First-principles data

AsGa5NP3 (#160)
functional: GFN1-xTB (tight binding)
atomic volume: 20.9 Å3/atom

Sr2Cu (I4/mmm)
functional: r2SCAN
atomic volume: 35.1 Å3/atom

Ag4BrCl3 (#121)
functional: r2SCAN
atomic volume: 27.7 Å3/atom

O3PbTi (#11)
functional: r2SCAN
atomic volume: 15.3 Å3/atom
measured: O3PbTi (P4mm): volume = 12.62 Å³/atom (298 K, diffraction)

M'-LuO4Ta, ε_biax = +1.2% in the (100) plane
functional: PBEsol
atomic volume: 11.9 Å3/atom
measured: unstrained LuO4Ta (P2/c): volume = 11.92 Å³/atom (diffraction)

Zn2Si2SbAs3 (C2)
functional: PBEsol
atomic volume: 22.6 Å3/atom

PbCd4SeTe4 (R3m)
functional: PET-OMAD-S+D3(BJ) (machine-learned potential)
atomic volume: 33.8 Å3/atom

CGaNb2 MAX phase, ε_biax = -0.75% in the (0001) plane
functional: HSE06
atomic volume: 14.2 Å3/atom

F6LiRh (#148)
functional: r2SCAN+D3(BJ)-ATM
atomic volume: 11.7 Å3/atom
measured: volume = 12.33 Å³/atom (diffraction)

Sb2SeTe2 (#71)
functional: r2SCAN+SOC
atomic volume: 31.8 Å3/atom
measured: Sb2SeTe2 (R-3m): volume = 30.32 Å³/atom (302 K, diffraction)

SbSn7 (#121)
functional: LDA
atomic volume: 26.3 Å3/atom

CSi (#156), uniaxially strained by -1.5% along [11-20]
functional: PET-OMAD-S (machine-learned potential)
atomic volume: 10.2 Å3/atom
measured: unstrained CSi (24-layer polytype, R3m): volume = 10.37 Å³/atom (diffraction)